DFT results

Task: estimate the MACE-MPA-0 (machine-learned potential) result for K2WO4 (C2/m) (at 9 GPa).
Answer: mean atomic volume 15.1 Å³/atom
Experimentally, K2WO4 (C2/m) at ambient pressure has a volume of 18.36 Å³/atom (diffraction).

Q: What does MACE-MPA-0 (machine-learned potential) give for Fe4GeSi3 (R3, no. 146)?
A: The mean atomic volume is 11.2 Å³/atom.

Task: estimate the GFN1-xTB (tight binding) result for PtS2 (P-3m1, no. 164).
Answer: mean atomic volume 16.2 Å³/atom
Measurements on it find a volume of 18.26 Å³/atom (diffraction).

Q: What does DFT (PBEsol) give for rock-salt CsF (at 4 gigapascals)?
A: The mean atomic volume is 23.6 Å³/atom.
When CsF (Fm-3m) at ambient pressure is measured, the volume is 27.11 Å³/atom (diffraction).

Q: What does DFT (PBE) give for CuPt-ordered InGaSb2 (R3m)?
A: The mean atomic volume is 33.3 Å³/atom.

Q: What does PBE+D3(BJ) give for ZrSn2S3Se3 (P3m1, no. 156)?
A: The mean atomic volume is 23.7 Å³/atom.

Q: What does vdW-DF-cx give for MoCrN2 (Pmm2, no. 25) (under biaxial strain of -1% in the (001) plane)?
A: The mean atomic volume is 8.9 Å³/atom.

Q: What does MACE-MPA-0 (machine-learned potential) give for BeTeO4 (I-4, no. 82)?
A: The mean atomic volume is 14.8 Å³/atom.

Q: What does MS2 give for wurtzite ZnS (P63mc) (+1% uniaxial strain along [0001])?
A: The mean atomic volume is 19.7 Å³/atom.
As measured, unstrained ZnS (P63mc) has a volume of 19.81 Å³/atom (diffraction).

Task: estimate the DFT-LDA result for matlockite (PbFCl) (under biaxial strain of -1.5% in the (001) plane).
Answer: mean atomic volume 19.0 Å³/atom
Experiment gives unstrained PbFCl (P4/nmm) a volume of 20.32 Å³/atom (diffraction).

Task: estimate the MACE-MPA-0+D3(BJ) (machine-learned potential) result for antimonselite (Sb2Se3).
Answer: mean atomic volume 27.4 Å³/atom
Measurements on it find a volume of 26.92 Å³/atom (diffraction).

Task: estimate the MACE-MPA-0 (machine-learned potential) result for Sn4AgAu2Co (P2/m, no. 10) (-1% uniaxial deformation along [010]).
Answer: mean atomic volume 21.9 Å³/atom

Q: What does r2SCAN meta-GGA give for SnGe3Se4 (C2/m, no. 12) (under biaxial strain of +1% in the (001) plane)?
A: The mean atomic volume is 23.9 Å³/atom.

Q: What does DFT (PBE) give for In2Ag9Au (Cmmm, no. 65) (at 6 gigapascals)?
A: The mean atomic volume is 17.5 Å³/atom.

Task: estimate the PET-OMat-S (machine-learned potential) result for wurtzite GaP.
Answer: mean atomic volume 20.9 Å³/atom
In experiments on GaP (F-43m), the volume is 20.24 Å³/atom (diffraction).

Q: What does DFT (PBE) give for mullite-type Al4Bi2O9 (-1% uniaxial deformation along [010])?
A: The mean atomic volume is 12.3 Å³/atom.
As measured, unstrained Al4Bi2O9 (Pbam) has a volume of 11.91 Å³/atom (diffraction).